crystal; symmetry; measured; method; calculated bandgap energy [eV]
Cd₃GeO₅; P2₁; -; HSE06; 2.04
Sr₃Cu₂Al₂O₅S₂; I4/mmm; -; r2SCAN; 2.20
Tl₂Ge₂O₇; C2/m; -; HSE06; 1.95
ZnO; -; band gap = 3.37 eV (powder, 10 K, photoluminescence); HSE06; 2.53